Simulation summary

formula  symmetry  system  theory  remark  result  experimental value
delafossite PtCoO2  -  biaxially strained by +4.5% in the (0001) plane, cell otherwise fixed  r2SCAN  doubtful  Drude plasma frequency for light polarized along c 0.131 eV; out-of-plane (c-axis) ρλ product 28500 10⁻¹⁶ Ω m²  -
NaTaN2  R-3m  -0.8% equibiaxial strain in (11-20)  rev-vdW-DF2  doubtful  reciprocal of the direction-averaged inverse hole effective mass 0.374 m0  -
zinc-blende cadmium sulfide  F-43m  -  PBEsol  -  CBM effective mass 0.11 m0  CdS (phase not stated): electron mass = 0.21 m_e (averaged effective mass)
body-centered cubic rubidium  -  under 3 GPa  PBEsol  -  electron-phonon coupling constant λ 0.082; electron mean free path at room temperature 42.10 nm  -
TaRhAl2  P4/mmm  -  r2SCAN  -  incompressibility 184 GPa  -
GeC (germanium carbide)  R-3m  -  GFN1-xTB (tight binding)  -  CBM effective mass 0.15 m0  -
KNbO2  P63/mmc  -  LDA  -  ΔE_f -2.5 eV per atom  -
GaAl2PSb2  P3m1  -  PET-OMAD-S (machine-learned potential)  -  modulus of rigidity (Hill average) 29.74 GPa; Young's modulus (Voigt–Reuss–Hill average) 76.16 GPa; elastic tensor component C11 102.2 GPa; elastic tensor component C12 37.77 GPa; elastic tensor component C13 31.61 GPa; elastic tensor component C33 113.8 GPa  -
rhombohedral perovskite lanthanum aluminate  -  under 3 GPa  SCAN  -  volume per atom 11 A^3/atom  LaAlO3 (R-3c) at ambient pressure: volume = 10.85 Å³/atom (diffraction)
YPt5  P6/mmm  in the YCu5 lattice  PBEsol  -  out-of-plane (c-axis) ρλ product 5.358 10⁻¹⁶ Ω m²  -
rock-salt RbCl  Fm-3m  -  PBEsol  -  modulus of rigidity (Hill average) 8.41 GPa; Young's modulus (Voigt–Reuss–Hill average) 21.59 GPa; elastic tensor component C11 39.27 GPa; elastic tensor component C12 5.39 GPa; elastic tensor component C44 5.04 GPa; ν_VRH 0.284  shear modulus = 7.8 GPa, Young's modulus = 19.73 GPa (NaCl structure, polycrystal, 298 K, Voigt-Reuss-Hill average of single-crystal constants, from single-crystal elastic constants), C11 = 36.3 GPa (rock salt, single crystal), C12 = 6.45 GPa (300 K), C44 = 4.7 GPa (rock salt, single crystal), Poisson's ratio = 0.297 (isotropic average of measured elastic constants)
rock-salt TiN  Fm-3m  at 6 GPa  r2SCAN  -  electronic density of states near the Fermi level (within about 0.2 eV) 0.398 states/eV per atom; ⟨v_F⟩ 7.427 10⁵ m/s; directionally averaged bare plasma frequency 7.999 eV; orientationally averaged ρλ figure of merit 5.929 10⁻¹⁶ Ω m²  TiN (Fm-3m) at ambient pressure: plasma energy = 7 eV
alpha-tantalum hemicarbide  P-3m1  under 3 GPa  LDA  -  electronic density of states near the Fermi level (within about 0.2 eV) 0.241 states/eV per atom  -
Mo  Im-3m  +1.6% biaxial strain in the (001) plane  PBEsol  -  D_calc 10.18 g/cc; mean distance to the closest neighbouring atom 2.730 Å; min. Mo–1NN distance 2.730 Å; longest center-to-vertex distance in the Mo coordination polyhedron 2.730 Å; out-of-plane strain normal to (001) -1.039 %  unstrained Mo (bcc, Im-3m): density = 10.22 g/cm³ (293 K)
AlB2N2P  I-4m2  +1.2% biaxial strain in the (001) plane  PBEsol  -  calculated energy gap 0.9 eV  -
cubic niobium carbide  -  -  PBE  -  elastic tensor component C44 167.6 GPa; ν_VRH 0.224; longitudinal sound speed in the polycrystalline material 8.620 km s⁻¹; S-wave velocity of the polycrystalline material 5.139 km s⁻¹; θ_D from elastic constants 756.4 K  C44 = 150 GPa (rock salt, single crystal), Poisson's ratio = 0.21 (fcc), Debye temperature = 742 K (from elastic constants, per gram-atom of alloy)